Computed values

| compound | space group | system | theory | remark | result | experiment |
|---|---|---|---|---|---|---|
| pyrochlore Y2Hf2O7 | Fd-3m | -2% uniaxial strain along [001] | DFT-r2SCAN | - | density 7.636 g/cm3; average nearest-neighbor distance 2.108 Å; distance from oxygen to the closest atom in its first coordination shell 2.052 Å; longest O–neighbour distance in the first coordination sphere 2.252 Å; ⟨ε⊥⟩ 0.510 % | - |
| Cs2NaGaCl6 | P4/mmm | - | PET-OMat-S (machine-learned potential) | - | elastic stiffness c44 6.52 GPa | - |
| Ru3Si | Fm-3m | - | DFT-PBEsol | - | density of states within about 0.2 eV of the Fermi energy 1.337 states/eV per atom; average electron speed at the Fermi level 2.366 10⁵ m/s; electron spin polarization in an energy window around EF 7.99 %; maximum site-projected spin moment 0.951 μB | - |
| RhNiAl2 | P4/mmm | - | DFT-PBE | - | mean atomic volume 13 Å^3/atom | - |
| GeSi2 | Cm | +1.5% biaxial strain in the (001) plane, other dimensions held | Tersoff (force field) | - | ΔE vs. the undeformed cell 5.987 meV per atom; mean in-plane normal stress in the tension-positive convention 2.962 GPa | - |
| FeNiB2 | Amm2 | -1% uniaxial strain along [010] | DFT-PBEsol | - | mean atomic volume 8 Å^3/atom | - |
| YScInN3 | C2/m | at 4 GPa | DFT-PBEsol | - | directionally averaged hole effective mass (harmonic mean) 0.559 m_0 | - |
| BaZnOS | Cmcm | +1.2% biaxial strain in the (100) plane | DFT-PBEsol | - | ΔE vs. the undeformed cell 1.790 meV per atom; mean in-plane normal stress in the tension-positive convention 1.523 GPa | - |
| FeNiB | Fmmm | -1% biaxial strain in the (100) plane | MACE-MPA-0 (machine-learned potential) | - | ΔE vs. the undeformed cell 2.653 meV per atom; mean in-plane normal stress in the tension-positive convention -4.845 GPa | - |
| BaLaAlO4 | I4mm | - | DFT-PBEsol | - | static dielectric constant κ 27 | - |
| HfWTi2O8 | Pmmm | +2.4% biaxial strain in the (001) plane | DFT-PBEsol | doubtful | density of states within about 0.4 eV of the Fermi energy 0.457 states/eV per atom; electron spin polarization in an energy window around EF 32.45 %; maximum site-projected spin moment 0.422 μB | - |
| cubic perovskite BaTiO3 | - | - | DFT-PBEsol | - | electron band mass 0.57 m_0 | BaTiO3 (P4mm): electron mass 6.5 m_e (n-type) |
| cubic perovskite SrFeO3 | Pm-3m | - | DFT-PBEsol | - | bulk modulus B 169 GPa | bulk modulus 146 GPa |
| Sc6InN7 | C2/m | - | r2SCAN+rVV10 | - | electron band mass 0.36 m_0 | - |
| Fe2P-type MnFeP | - | - | PET-OMat-S (machine-learned potential) | - | mean atomic volume 11 Å^3/atom | - |
| YAlN2 | R-3m | - | AM05 | - | mean atomic volume 11 Å^3/atom | - |
| Hf4AuAgAl6 | C2/m | +2% biaxial strain in the (001) plane, other dimensions held | MACE-MPA-0 (machine-learned potential) | - | ΔE vs. the undeformed cell 14.11 meV per atom; mean in-plane normal stress in the tension-positive convention 6.022 GPa | - |
| LaScSb2O6 | R3m | - | DFT-PBE | - | bulk modulus B 64 GPa | - |
| tetragonal ZrO2 | - | -0.8% uniaxial strain along [100] | DFT-PBEsol | - | c 5.180 Å; density 6.161 g/cm3; average nearest-neighbor distance 2.073 Å; distance from zirconium to the closest atom in its first coordination shell 2.069 Å; longest Zr–neighbour distance in the first coordination sphere 2.081 Å; ⟨ε⊥⟩ 0.273 % | unstrained ZrO2 (tetragonal, P42/nmc): a = 3.572, c = 5.192 Å (298 K, in oxidized Zr(Cr0.15Fe0.85)2 powder, XRD Rietveld), density 6045 kg/m³ |
| ZrTi3O8 | C222 | - | DFT (LDA) | - | calculated minimum direct band gap 2.128 eV | - |
| SnGe2SiO8 | P3 | - | rigid-ion Morse (force field) | - | mean atomic volume 21 Å^3/atom | - |
| Ta2Br | C2/m | - | DFT-PBEsol | - | S-wave velocity of the polycrystalline material 2.155 km/s; ΘD (elastic) 270.2 K | - |
| VMoSi2 | Pmmm | - | DFT-PBE | without LO-TO splitting | maximum zone-center phonon frequency (no LO-TO splitting) 406 1/cm | - |
| RbAlSiO4 | P6_3 | +3% uniaxial strain along [11-20] | DFT-PBE | - | c 8.860 Å; density 3.035 g/cm3; average nearest-neighbor distance 1.864 Å; distance from oxygen to the closest atom in its first coordination shell 1.635 Å; longest O–neighbour distance in the first coordination sphere 1.768 Å; ⟨ε⊥⟩ -0.507 % | unstrained RbAlSiO4 (Pna21): density 3.14 g/cm³ |